orthorhombic magnesium tungsten nitride Mg3WN4 in #31 by HSE06 -> computed least direct gap 4.98 eV
cubic potassium strontium bromide K6SrBr8 in #225 by HSE06 -> computed least direct gap 5.70 eV
antifluorite rubidium telluride by HSE06 -> computed least direct gap 2.85 eV
monazite terbium phosphate by HSE06 (remark: 4f levels left out) -> computed least direct gap 7.80 eV
orthorhombic copper vanadium oxide Cu2VO5 in #58 by HSE06 -> computed least direct gap 2.00 eV, density 4.00 g/cm³, energy above competing phases 123 meV/atom
cubic Sr2Si in Fm-3m by HSE06 -> computed least direct gap 0.77 eV, computed band gap with spin-orbit coupling 0.74 eV
Ca2CoIrO6 in P21/c by HSE06 -> computed least direct gap 1.55 eV, density 6.19 g/cm³, energy above competing phases 40 meV/atom
rhombohedral magnesium manganese titanium oxide MgMnTi2O6 in #146 by HSE06 -> computed least direct gap 3.67 eV, density 4.29 g/cm³, energy above competing phases 4 meV/atom
spinel cobalt ferrite in #227 by HSE06 -> computed least direct gap 2.45 eV, density 5.20 g/cm³, energy above competing phases 9 meV/atom [experiment: density 5.27 g/cm³ (spinel, X-ray density)]
monoclinic NaBaBO3 in #12 by HSE06 -> computed least direct gap 5.53 eV
monoclinic SiAsSe in #12 by HSE06 -> computed least direct gap 1.73 eV, computed band gap with spin-orbit coupling 1.58 eV
orthorhombic MgSiN2 in Pna21 by HSE06 -> computed least direct gap 6.02 eV [experiment: MgSiN2 (Pna21): smallest direct gap 6.35 eV (film, optical transmittance)]
chalcopyrite silver gallium selenide by HSE06 -> computed least direct gap 1.40 eV [experiment: band gap 1.82 eV (chalcopyrite)]
stannite CuZn2InSe4 by HSE06 -> computed least direct gap 1.44 eV
monoclinic potassium aluminum oxide K3AlO3 in #12 by HSE06 -> computed least direct gap 4.62 eV
Sr3Al3N5 in P-1 by HSE06 -> computed least direct gap 3.55 eV
monoclinic cesium telluride CsTe4 in #14 by r²SCANh -> computed least direct gap 1.14 eV, computed band gap with spin-orbit coupling 1.01 eV, density 5.02 g/cm³, energy above competing phases -6 meV/atom
SrY2Si3O10 in P-1 by HSE06 -> computed least direct gap 6.95 eV, computed band gap with spin-orbit coupling 6.82 eV
orthorhombic ordered Ba0.5Ca0.5F2 in #36 by HSE06 -> computed least direct gap 8.47 eV, computed band gap with spin-orbit coupling 8.44 eV
orthorhombic barium disilicide by HSE06 -> computed least direct gap 1.34 eV [experiment: BaSi2 (Pnma): smallest direct gap 1.39 eV (film, 500 nm, 295 K, direct absorption edge from photocurrent spectrum)]
orthorhombic Li5AsSe4Cl2 in #38 by HSE06 -> computed least direct gap 2.07 eV
monoclinic CaLaCrVO6 in #7 by r²SCAN+U -> computed least direct gap 1.25 eV
zircon-type yttrium arsenate by HSE06 -> computed least direct gap 6.11 eV
Ruddlesden-Popper strontium orthostannate in #139 by HSE06 -> computed least direct gap 4.96 eV, density 5.75 g/cm³, energy above competing phases 9 meV/atom [experiment: Sr2SnO4 (Cmce): optical gap 4.6 eV (roughly, at an unstated temperature, by optical absorption)]
triclinic Si2C2H3Cl5 in #2 by HSE06 -> computed least direct gap 6.47 eV
tetragonal bismuth nickel oxide Bi2NiO6 in #136 by r²SCANh -> computed least direct gap 0.47 eV, density 8.53 g/cm³, energy above competing phases 37 meV/atom
CdCrO(AsO4) in C2/c by r²SCAN+U -> computed least direct gap 1.66 eV
Bi3SbO7 in P-1 by HSE06 -> computed least direct gap 3.54 eV, computed band gap with spin-orbit coupling 3.21 eV [experiment: band gap 2.71 eV (powder, UV-vis diffuse reflectance)]
monoclinic GeMoO4 in #12 by r²SCAN0 -> computed least direct gap 2.87 eV, density 6.46 g/cm³
cubic Na3SbTe3 in #198 by HSE06 -> computed least direct gap 2.17 eV
double perovskite Ba2NiMoO6 by HSE06 -> computed least direct gap 3.74 eV
orthorhombic potassium lithium titanium fluoride KLiTiF6 in #62 by HSE06 -> computed least direct gap 6.93 eV